Calculated properties

According to DFT (LDA), FePt2Ni intermetallic (P4/mmm, #123) (remark: not the ground state) has a DOS within ~0.4 eV of EF of 1.021 states/eV per atom, a spin polarisation in the vicinity of the Fermi level of -39.30 % and a largest atomic spin magnetic moment of 3.010 μB.

According to GFN1-xTB (tight binding), CuAu-ordered GaP0.5As0.5 has a highest Γ-point phonon frequency of the simulation cell of 313.4 cm^-1.

According to DFT-PBEsol, ordered Ga0.5Al0.5N (Pmn21, #31) has a lattice constant a of 3.148 Å, a unit-cell parameter b of 5.451 Å and a c-axis length of 5.096 Å.

At the HSEsol level, a (11-20)-oriented surface of Ga3As2Sb (P3m1, #156) (4.1-Å-thick slab) shows a conduction band minimum below the vacuum level of 3.61 eV.

At the DFT-PBE level, SnSiS2Se2 (C2, #5) shows a calculated widest gap in the density of states around EF of 1.647 eV and a calculated energy gap between occupied and unoccupied states of 1.647 eV.

According to DFT-PBEsol, a (110)-oriented surface of Si3C (Imm2, #44) (12.9-Å-thick slab) has a calculated energy band gap of 0.00 eV.

According to DFT-PBE, cubic TaC has a lattice constant a of 4.478 Å. Experiment gives it a = 4.45 Å.

According to DFT-r2SCAN, a neutral Ga-on-Sc antisite (6-fold site) in GaScO3 (Cm) (30-atom cell, from the pure elements) has a defect formation enthalpy ΔHf of 4.57 eV.

At the DFT-PBEsol level, Zn2HfGeO6 (R3, #146) shows an electron band mass of 0.30 m₀.

According to DFT (LDA), a 2D sheet of titanium sulfide TiS2 (P-3m1, #164) (1-layer-thick film) (remark: doubtful) has a workfunction of 5.88 eV.

At the DFT-PBE level, PtAgMg (Imma) shows a DOS within ~0.4 eV of EF of 0.404 states/eV per atom.

At the r2SCAN+rVV10 level, a neutral Zn vacancy in wurtzite ZnS (P63mc) (36-atom cell) (remark: doubtful: the moment doesn't fit the electron count, so bands are partly filled on this k-mesh) shows a M_tot per cell of 1.248 μB and a largest atomic spin magnetic moment of 0.141 μB.

According to DFT (LDA), a (11-20)-oriented slab of gallium antimonide GaSb (≈8 Å thick, Sb → P substitution at the outermost Sb sites) has a conduction band minimum below the vacuum level of 4.26 eV.

According to SevenNet-l3i5 (machine-learned potential), the titanium niobium carbide TiNbC2 (P4/mmm, #123) has an E_f of -0.74 eV atom⁻¹.

At the DFT-PBEsol level, Al substituting for Si (site 3 of 4) in Pt3PdSi4 (Pm) (1 in 16) shows a lattice constant a of 5.552 Å, a unit-cell parameter b of 3.586 Å, a c-axis length of 5.957 Å, an avg. dopant–NN distance (8 neighbors) of 2.625 Å and a lattice volume change on a per-atom basis of 0.176 %.

According to DFT (LDA), a (100)-oriented slab of NaHS (film thickness ~11 Å, plane indexed on the ordered lattice, Li replacing the outermost Na atoms) has a conduction band minimum below the vacuum level of 3.13 eV.

According to DFT-PBE, Al2In2PAs2Sb (Cmmm, #65) (remark: doubtful: it includes the strain energy of another functional's geometry) has an E_f of -0.02 eV atom⁻¹.

According to DFT-r2SCAN, the (11-20) surface of K4ZnAs2 (R-3m) (14.2 Å film) (remark: doubtful: it includes the strain energy of another functional's geometry) has a γ_surf of 0.34 J m⁻².

At the LAK level, a Sn substitutional on Al in β-CoAl (1-in-16 replacement) (remark: doubtful: it includes the strain energy of another functional's geometry) shows a substitutional energy of 2.74 eV.

According to DFT (LDA), a 2D sheet of HfSSe (P2/m, #10) (1-layer-thick film) has a harmonic mean of the directional hole effective masses of 0.173 m₀.

At the DFT-r2SCAN level, ordered AlAs0.75Sb0.25 (Pmm2, #25) shows a lattice constant a of 4.104 Å, a unit-cell parameter b of 8.218 Å, a c-axis length of 5.791 Å, a theoretical density of 3.864 g/cm^3, an average distance from each atom to its closest neighbor of 2.487 Å and an average distance from Al to its 4 nearest neighbors of 2.514 Å.

According to DFT-PBEsol, the titanium tungsten tantalum carbide TiWTaC3 (P3m1, #156) has an average volume per atom of 10.3 Å3/atom.

According to PET-OMAD-S (machine-learned potential), the (11-20) surface of WMoN2 (P-6m2) (7.1 Å film) has a γ_surf of 2.07 J m⁻².

According to PET-OMat-S (machine-learned potential), a neutral vacant Pd site (14-fold site) in Pd3AuSn2 intermetallic (P-3m1, #164) (36-atom host supercell, chemical potentials taken from the elemental phases) has a defect formation enthalpy ΔHf of 0.72 eV.

According to DFT-r2SCAN, a (100)-oriented surface of LaZnSbO (P4/nmm, #129) (4.2-Å-thick slab) has a valence band maximum below the vacuum level of 3.68 eV.

According to DFT-r2SCAN, C16 Zr2Ni (I4/mcm, #140) has an average volume per atom of 18.3 Å3/atom. In experiments on it, the volume is 18.32 Å³/atom (diffraction).

According to rVV10, a (110)-oriented surface of rock salt PbSe (Fm-3m, #225) (11.0-Å-thick slab) (remark: doubtful: the gap is so narrow that the bands may be crossed or inverted) has a calculated energy band gap of 0.03 eV. When bulk PbSe (Fm-3m) is measured, the band gap is 0.28 eV (300 K, direct).

At the DFT-PBE level, a (001)-oriented surface of strontium silicide SrSi2 (P4332, #212) (4.9-Å-thick slab) shows a workfunction of 3.33 eV.

According to DFT-PBEsol, IrCo2Pt3 (P-3m1) has a lattice constant a of 2.695 Å and a c-axis length of 12.94 Å.

At the WC level, Te substituting for P in AlP (Imm2) (under +0.8% of biaxial strain in the (110) plane, 1 in 16) (remark: doubtful) shows a M_tot per cell of 0.040 μB and a largest atomic spin magnetic moment of 0.001 μB.

At the DFT-PBE level, the yttrium scandium indium nitride YScInN3 (P21/m, #11) shows a lattice constant a of 4.742 Å, a unit-cell parameter b of 4.749 Å and a c-axis length of 7.423 Å.

At the PBE+D4 level, Sb substituting for Se (3-fold site) in a sheet of Bi2Se3 (4.76% Sb) (remark: doubtful) shows a workfunction of 5.59 eV.